Computed values

Cu3Sn (space group Pnma) was studied in r2SCAN, where its formation energy equals 0.07 eV per atom. Experimentally, Cu3Sn (ε) has a formation enthalpy of -30 kJ/mol.
Within r2SCAN+rVV10, bismuth thiobromide (BiSBr) (space group Pnma) is found to have a formation energy of -0.62 eV per atom. Experiment gives BiSBr (Pnma) a formation enthalpy of -168.2 kJ/mol (powder, 298 K, decomposition pressure measurements).
Within r2SCAN, PtZnSi (space group Pnma) is found to have a formation energy of -0.51 eV per atom.
Within r2SCAN, disodium sulfite (Na2SO3) (space group P-3) is found to have a formation energy of -1.81 eV per atom. Experimentally, it has a formation enthalpy of -261.2 kcal/mol (291 K).
Within r2SCAN+rVV10, PbNi2I3Cl3 (space group P3) is found to have a formation energy of -0.76 eV per atom.
KSn2Sb2 (space group R-3m) was studied in r2SCAN+rVV10, where its formation energy equals -0.26 eV per atom.
Cu2Be (space group P-3m1) was studied in r2SCAN, where its formation energy equals -0.01 eV per atom.
CsRb2AuO2 (space group Pnnm) was studied in r2SCAN, where its formation energy equals -1.11 eV per atom.
chalcopyrite ZnSiSb2 was studied in r2SCAN+rVV10, where its formation energy equals 0.00 eV per atom.
calcium scandium oxide (CaSc2O4) (space group Fd-3m) was studied in HSE06, where its formation energy equals -3.53 eV per atom.
BaAgIn2Bi (space group I4mm) was studied in r2SCAN, where its formation energy equals -0.48 eV per atom.
Within r2SCAN+U, Na2LiVF6 (space group C2/m) is found to have a formation energy of -3.14 eV per atom.